[GLLB-SC] tetragonal SnPbCa2O6 (I4/m), at 6 GPa (remark: doubtful): harmonic mean of the directional hole effective masses = 1.302 m₀
[r2SCAN] Ga4B3Sb7 (R3m): ΔE_f = 0.17 eV/atom
[PBE] trigonal VTiHfN3 (P3m1), on the lattice of HfTiNbN3: average nearest-neighbor distance = 2.187 Å, V-site bond length averaged over the 6 nearest neighbours = 2.175 Å
[PBEsol] CaIn (Pm-3m): incompressibility = 38 GPa
[PET-OMat-S (machine-learned potential)] orthorhombic GeTiCSn (Pmm2): ΔE_f = 0.33 eV/atom
[HSE06@PBE] Ga3Al3P5As (P3m1), +1% biaxial strain in the (0001) plane, other dimensions held: theoretical direct gap E_g,dir = 2.077 eV
[PBEsol] 3C-silicon carbide (F-43m), +3% biaxial strain in the (001) plane (remark: without LO-TO splitting): highest Γ-point phonon frequency = 756 cm-1 [expt.: unstrained SiC (3C (zinc blende), F-43m): highest zone-centre phonon 797.5 cm⁻¹ (292 K, FTIR reflectance)]
[PBE] hexagonal zirconium diboride (P6/mmm), on the lattice of TaB2: incompressibility = 374 GPa [expt.: unstrained ZrB2 (P6/mmm): bulk modulus 218 GPa]